First-principles data

compound & space group & experimental value & method & remark & bulk modulus [GPa] \\
\hline
tetragonal MoCu2Ag & P4/mmm & - & MACE-MPA-0 (machine-learned potential) & - & 147 \\
hexagonal Be & P6_3/mmc & bulk modulus = 114 GPa (hcp, single crystal, 300 K, single-crystal XRD under compression) & DFT-PBEsol & - & 124 \\
monoclinic ZrTiSe2Te2 & P2/m & - & HSE06+D3(BJ) & - & 38 \\
cubic TiMo2Ir & F-43m & - & DFT-PBEsol & - & 265 \\
rhombohedral Be3CdSeTe3 & R3m & - & DFT-PBEsol & - & 55 \\
rhombohedral MgPb2Fe2S5 & R3m & - & PET-OMat-S (machine-learned potential) & - & 61 \\
tetragonal KLiS & P4/nmm & - & DFT-PBEsol & - & 31 \\
rhombohedral SrYAlGa3 & R3m & - & DFT-PBEsol & - & 66 \\
cubic KBaYWO6 & F-43m & - & DFT-PBEsol & - & 146 \\
CuBrCl & P21/m & - & HSE06+D3(BJ) & doubtful & 22 \\
tetragonal Mg3Cu4Al & P4/mmm & - & DFT-PBEsol & - & 87 \\
trigonal NbMoSSe3 & P3m1 & - & HSE06+D3(BJ) & - & 66 \\
rhombohedral Mg2NiCu3 & R-3m & - & DFT-PBEsol & - & 113 \\
trigonal CGe4Si & P3m1 & - & MACE-MPA-0 (machine-learned potential) & - & 81 \\
orthorhombic Ti2MoAl5 & Pmm2 & - & DFT-PBEsol & - & 129 \\
triclinic RbInBr6 & P1 & - & DFT-PBEsol & - & 6 \\
triclinic Mg6Se2TeS3 & P1 & - & DFT-PBEsol & - & 50 \\
rhombohedral Mg2ScTaO6 & R3 & - & DFT-PBEsol & - & 168 \\
tetragonal AgCuZnAl & P4mm & - & DFT-PBEsol & - & 124 \\
monoclinic TiSnSe2Te2 & C2/m & - & DFT-PBEsol & - & 34 \\
orthorhombic Ti3Mn & Immm & - & PET-OMat-S (machine-learned potential) & - & 128 \\
PbGeSi2O8 & Immm & - & DFT (r2SCAN) & - & 243 \\
tetragonal Cu5AuIn2 & I4/mmm & - & DFT-PBEsol & - & 135 \\
tetragonal RuNi2Al3 & P4/mmm & - & PET-OMAD-S (machine-learned potential) & - & 170 \\